First-principles data

At the DFT-r2SCAN level, Sr₂TaNbO₇ [Cm] shows a volume of 17.8 Å³/atom.
According to DFT-PBEsol, Pb₄Cd₂SeS₃Te₂ [Cm] has a volume of 26.4 Å³/atom.
At the r2SCAN+D3(BJ) level, 2H-TaS₂ [P6₃/mmc] (+3% strain applied along the [1-100] axis) shows a volume of 19.6 Å³/atom. Measurements on unstrained TaS2 (P63/mmc) find a volume of 19.18 Å³/atom (diffraction).
At the PET-MAD-S 1.6 (machine-learned potential) level, ordered Ba₁.₅Sr₁.₅Zn [Immm] shows a volume of 44.5 Å³/atom.
At the DFT-PBEsol level, BaBe₂N₂ [I4/mcm] shows a volume of 13.2 Å³/atom.
According to DFT-PBEsol, hexagonal-diamond Ge [P6₃/mmc] has a volume of 22.8 Å³/atom. In the lab, Ge (Fd-3m) shows a volume of 22.63 Å³/atom (298 K, diffraction).
According to WC, NiAg₈ [I4/mmm] has a volume of 16.2 Å³/atom.
At the DFT-PBEsol level, Zn₅Ga₂S₈ [I-4m2] shows a volume of 19.7 Å³/atom.
According to DFT-PBEsol, ordered SrTe₀.₂₅S₀.₇₅ [Pm-3m] has a volume of 29.3 Å³/atom.
According to PET-MAD-S 1.6 (machine-learned potential), Zr₃TaCN₃ [Amm2] has a volume of 12.0 Å³/atom.
According to DFT (LDA), MoWN [Pmmn] has a volume of 11.7 Å³/atom.
According to DFT (LDA), TiAuAl [P-62m] has a volume of 15.9 Å³/atom.
At the DFT-HSE06 level, MgYAgAu [I4/mmm] shows a volume of 21.0 Å³/atom.
According to MACE-MPA-0 (machine-learned potential), SrCaPd₂Ga₂ [P-3m1] has a volume of 23.2 Å³/atom.
According to r2SCAN+D3(BJ), NbPd₃Zn₂ [P4/mmm] has a volume of 14.4 Å³/atom.
According to r2SCAN+SOC, ordered HgS₀.₄Se₀.₆ [R3m] has a volume of 27.8 Å³/atom.
At the GAM level, K₃HCl₂ [P-3m1] shows a volume of 29.4 Å³/atom.
According to r2SCAN+SOC, CaPd2Ga3 [P6/mmm] has a volume of 17.7 Å³/atom.
At the DFT-r2SCAN level, Ni7Ge [Fm-3m] (+1.2% biaxial strain in the (001) plane) shows a volume of 10.9 Å³/atom.
According to MACE-MPA-0 (machine-learned potential), Heusler FeCo₂Ge (-0.8% strain applied along the [111] axis) has a volume of 11.7 Å³/atom.
According to DFT-PBEsol, BaHgSe₂ [Amm2] has a volume of 30.3 Å³/atom. In experiments on BaHgSe2 (Pmc21), the volume is 30.76 Å³/atom (153 K, diffraction).
According to MS2, BaZn [P4/mmm] has a volume of 33.3 Å³/atom.
At the DFT-r2SCAN level, Be₂ZnHgS₄ [P-42m] shows a volume of 18.2 Å³/atom.
According to GFN1-xTB (tight binding), spinel ZnGa2O4 [Fd-3m] has a volume of 11.7 Å³/atom.
According to PET-OMat-S (machine-learned potential), half-Heusler VRuSb has a volume of 18.4 Å³/atom.
According to DFT-r2SCAN, B20 PdGa has a volume of 14.7 Å³/atom. As measured, it has a volume of 14.68 Å³/atom (295 K, diffraction).
According to DFT (LDA), SnGe2SeTe2 [P3m1] has a volume of 25.9 Å³/atom.
At the optB88-vdW level, Cs3K2AuSb2 [R-3m] (+1.2% biaxial strain in the (0001) plane) shows a volume of 42.6 Å³/atom.
According to DFT-PBEsol, ScCu₂GaO₄ [P-3m1] has a volume of 11.7 Å³/atom.
According to DFT-r2SCAN, Li₂MgCdSb₂ [P-4m2] has a volume of 24.6 Å³/atom.
At the DFT-HSE06 level, BeCdSe₂ [Cm] (under 1 GPa) shows a volume of 21.9 Å³/atom.
According to DFT-PBEsol, wurtzite BP [P63mc] has a volume of 11.5 Å³/atom. Experiment gives BP (F-43m) a volume of 11.68 Å³/atom (diffraction).